Calculated properties

With rev-vdW-DF2, we obtain for RbO (P6₃/mmc) a calculated band gap Eg of 2.1 eV.
With mBJ, we obtain for YRbS₂ (R-3m) a calculated band gap Eg of 3.4 eV. When YRbS2 (R-3m) is measured, the band gap is 4.04 eV (doped, band edge in photoluminescence excitation).
Calculations on zinc-blende aluminum arsenide (-0.75% (110) biaxial strain) with HSE03 yield a calculated band gap Eg of 1.9 eV. Experimentally, unstrained AlAs (F-43m) has a band gap of 2.17 eV (300 K, indirect).
Calculations on lithium zinc phosphide (F-43m) with r2SCAN+D3(BJ) yield a calculated band gap Eg of 1.5 eV. When LiZnP (F-43m) is measured, the band gap is 2.04 eV (direct).